{"compound": "Ge3SiTiW", "space_group": "Amm2", "method": "optB86b-vdW", "calculated band gap [eV]": 0.00}
{"compound": "HfS4Sn", "space_group": "P-3m1", "system": "(0001) biaxial strain, ε = +1.5%", "method": "CAM-B3LYP", "calculated band gap [eV]": 4.77}
{"compound": "BeCd3S4", "space_group": "P-43m", "method": "AM05", "calculated band gap [eV]": 1.71}
{"compound": "MoS4Ti", "space_group": "Pm", "method": "rVV10", "calculated band gap [eV]": 0.00}
{"compound": "BaNi3Zn2", "space_group": "P6/mmm", "method": "hybrid DFT (HSE06)", "calculated band gap [eV]": 0.00}
{"compound": "AlInN2", "space_group": "Pmn2_1", "method": "hybrid DFT (HSE06)", "calculated band gap [eV]": 2.21, "observed": "Al0.5In0.5N (alloy, wurtzite, P63mc): optical gap 2.56 eV (film, sputtered on sapphire, degenerate n-type 10^20-10^21 cm-3, Burstein-Moss shifted)"}
{"compound": "MgCd2ZnSe4", "space_group": "P3m1", "method": "DFT (LDA)", "calculated band gap [eV]": 0.65}
{"compound": "BrClCuLi4N", "space_group": "Imm2", "system": "(010) biaxial strain, ε = +0.5%", "method": "hybrid DFT (HSE06)", "calculated band gap [eV]": 2.46}
{"compound": "AuCNO", "space_group": "Cmcm", "system": "in the unit cell of AgNCO", "method": "GW (G0W0 from PBE)", "calculated band gap [eV]": 1.66}
{"compound": "Al2AsCuSe2", "space_group": "I-4m2", "method": "LDA+U", "calculated band gap [eV]": 1.07}
{"compound": "Ta2V3", "space_group": "Fmmm", "method": "HSE12s", "calculated band gap [eV]": 0.00}
{"compound": "KNbO3", "space_group": "Amm2", "system": "-0.8% biaxial strain in the (010) plane", "method": "hybrid DFT (HSE06)", "calculated band gap [eV]": 3.45}
{"compound": "O6PbTiZn2", "space_group": "R3", "method": "r2SCAN+rVV10", "calculated band gap [eV]": 2.13}
{"compound": "BaO6ScSrTa", "space_group": "Cm", "method": "hybrid DFT (HSE06)", "calculated band gap [eV]": 4.83}
{"compound": "Mg2OS", "space_group": "Pmmn", "system": "pressurized to 2 GPa", "method": "ωB97X", "calculated band gap [eV]": 9.43}
{"compound": "AsAtCd2", "space_group": "I-42d", "method": "hybrid DFT (HSE06)", "calculated band gap [eV]": 0.99}
{"compound": "Ag3Au2Zn", "space_group": "P4/mmm", "method": "v2-sregTM", "calculated band gap [eV]": 0.00}
{"compound": "AsBeLi", "space_group": "P-6m2", "method": "DFT (r2SCAN)", "calculated band gap [eV]": 0.00}
{"compound": "ilmenite-type MnNiO3", "system": "(0001) biaxial strain, ε∥ = -3%, ε⊥ = 0", "method": "ωB97X", "calculated band gap [eV]": 8.44, "observed": "MnNiO3 (rhombohedral, R-3): band gap 2.2 eV (nanostructure, UV-visible absorption)"}
{"compound": "F5GaIn2", "space_group": "I4mm", "method": "GW (G0W0 from r2SCAN)", "calculated band gap [eV]": 4.82}
{"compound": "NOTa", "space_group": "C2/m", "system": "uniaxial strain ∥ [001]: -3%", "method": "hybrid DFT (HSE06)", "calculated band gap [eV]": 3.43, "observed": "unstrained NOTa (C2/m): optical gap 2.15 eV (roughly, at an unstated temperature)"}
{"compound": "GeSi2Sn", "space_group": "Fmm2", "system": "pressurized to 2 GPa", "method": "DFT (LDA)", "calculated band gap [eV]": 0.00}
{"compound": "Cu2GaTlS4", "space_group": "I-42m", "method": "N12-SX", "calculated band gap [eV]": 0.61}
{"compound": "CFe3Pd", "space_group": "Pm-3m", "method": "N12", "calculated band gap [eV]": 0.00}